orthorhombic BaNb₂O₁₄Si₄ [#35] | r²SCAN | bulk modulus 108 GPa
monoclinic Cu₂O₈Ti₃ [#12], start: r²SCAN | spin-polarised G₀W₀@r²SCAN | energy separation from the CBM up to the lowest empty d state in one-shot GW on r2SCAN 0.00 eV
(01-12)-oriented rhombohedral Ag₃Au₃Nb₂Te₈ surface [#160] | r²SCAN+rVV10 | surface energy γ 0.45 J/m2
rhombohedral InLiO₂ [#166] | HSE | calculated band gap 4.04 eV; vs expt.: InLiO2 (I41/amd): optical gap = 4.0 eV (from a Tauc plot, at an unstated temperature, by diffuse reflectance, on a powder)
Hf3TaNi2 [Fd-3m], (331) surface, no spin | r²SCAN | surface energy γ 2.33 J/m2
TlCuS [P4/nmm] | r²SCAN+rVV10 | ρ 8.11 g/cm^3 | signed distance to the hull of all other phases (positive above) 19 meV per atom | E_coh 3.52 eV/atom
(1-10)-oriented triclinic Mg₄N₁₂P₆Te surface [#1] | r²SCAN | surface energy γ 1.22 J/m2
orthorhombic O₉Ta₂Ti₂ [#65] | HSE | magnetic moment 0.00 μB per atom
KMgP7 [P212121] | r²SCAN | ρ 1.97 g/cm^3 | signed distance to the hull of all other phases (positive above) 51 meV per atom | E_coh 3.29 eV/atom
monoclinic Ag₂Ga₂S₃Te [#5] | r²SCAN | maximum directional lattice thermal conductivity at room temperature from the Boltzmann transport equation with r2SCAN 0.73 W/m-K | r2SCAN-BTE orientationally averaged lattice thermal conductivity at room temperature in the isotopically pure limit 0.65 W/m-K | four-phonon scattering fraction for heat-carrying modes at room temperature from the Boltzmann transport equation with r2SCAN 23.8 % | phonon mean-free-path at a normalised accumulated thermal conductivity of 0.5 at room temperature (Peierls–Boltzmann equation, r²SCAN) 6.6 nm | phononic thermal conductivity κ_ph parallel to the crystallographic a axis at room temperature from the BTE at the r2SCAN level 0.69 W/m-K | phonon thermal conductivity along b at room temperature from r²SCAN Boltzmann transport calculations 0.57 W/m-K
trigonal In₂Se₃Sn [#156] | r²SCAN | ΔH_f -0.50 eV/atom
PbZrS3 [Pnma] | r²SCAN+rVV10 | shear modulus 36 GPa | tensile modulus 95 GPa
(0001)-oriented trigonal ClHf₄S₇ surface [#156] | r²SCAN+rVV10 | surface energy γ 0.16 J/m2
tetragonal BiCd₂Y₅ [#140] | r²SCAN | ρ 6.37 g/cm^3 | signed distance to the hull of all other phases (positive above) 20 meV per atom | E_coh 3.60 eV/atom | DOS(E_F) 0.66 per eV per atom
tetragonal BiHfNb₂ [#131] | Meep, on r²SCAN | dense L/S contrast of the mask 94.5 % | mask's best-focus shift between two pitches 6.8 nm
monoclinic HgSb₃Zn₂ [#14], temperature: 600, bands: hse06, carriers: holes, doping: 19 | strained cells' stresses (r²SCAN) | longitudinal elastic constant supplied to AMSET 82 GPa
(013)-oriented orthorhombic IrNiTa surface [#62], nonmagnetic calculation | r²SCAN | work function φ 4.86 eV
LaAgRu4O12 [C2/m], temperature: 300 | HSE | proportion of heat-carrying phonon scattering due to 4-phonon interactions at room temperature (Peierls-Boltzmann equation, HSE06 hybrid functional) 13.3 % | phonon mean-free-path at a normalised accumulated thermal conductivity of 0.5 at room temperature (Peierls–Boltzmann equation, HSE06) 7.6 nm
(101)-oriented orthorhombic HoNiSc surface [#62], nonmagnetic calculation | r²SCAN | work function φ 3.14 eV
Cd2Hf(CN2)N2 [P-3m1] | r²SCAN | ρ 7.02 g/cm^3 | signed distance to the hull of all other phases (positive above) 190 meV per atom | E_coh 4.80 eV/atom
rhombohedral K₁₂MoO₆ [#148] | r²SCAN | reflectivity difference ΔR between polarisations at λ = 633 nm 10 points | average interband ε_2 from 800 to 2500 nm 7.2 | spectrally averaged (700–1350 nm) volume-normalised absorption of a small nanosphere in water 42.3 μm² per μm³ | spectrally averaged (400–700 nm) volume-normalised absorption of a small nanosphere in water 14.1 μm² per μm³
rhombohedral GeNNa [#160] | HSE06+D3 | ΔH_f -0.26 eV/atom
rhombohedral CdTe₂Zn [#160], temperature: 600, bands: hse06, carriers: holes, doping: 19 | strained cells' stresses (r²SCAN) | longitudinal elastic constant supplied to AMSET 68 GPa
hexagonal CsF₃Zn [#194] | r²SCAN | bulk modulus 67 GPa
rhombohedral Sc₃Se₇Tb₄ [#166] | r²SCAN | bulk modulus 87 GPa
rhombohedral Ba₄Cu₃Pd₃ [#160], spin-orbit: if heavy | r²SCAN | r2SCAN resistivity of a square wire of width 8 nm at room temperature, including any spin-orbit correction 28.7 μΩ·cm
monoclinic Cs₂GaORbS₂ [#14] | r²SCAN | shear modulus 8 GPa | tensile modulus 21 GPa
hexagonal BiInPt₂ [#187] | r²SCAN+rVV10, with independent particles | 193 nm k value of the film 1.89 | real part of the film's complex refractive index at 193 nm 1.31
orthorhombic Bi₃LuSr₃ [#62] | r²SCAN+rVV10 | ρ 6.73 g/cm^3 | signed distance to the hull of all other phases (positive above) 1 meV per atom | E_coh 3.63 eV/atom
BaCu2O4 [I41/a] | the Bethe-Salpeter equation (on r²SCAN's bands) | BSE binding energy of the lowest singlet exciton 0.584 eV | first bright exciton energy above S_1 289 meV | splitting between the lowest singlet and the first non-dark singlet 289 meV | total oscillator strength f_tot of the first bright exciton 0.13 per nm³ | oscillator strength f of the lowest-energy bright exciton, maximized over light polarization 0.2 per nm³ | singlet–triplet exchange splitting of the lowest exciton 313.5 meV
trigonal AgLi₁₅Mg₉Pd₁₁Sn₁₂ [#156] | GGA-PBEsol | bulk modulus 78 GPa
orthorhombic O₇STe₂ [#31] | r²SCAN+D4 | average volume per atom 14.4 Å^3/atom; vs expt.: volume = 14.33 Å³/atom (diffraction)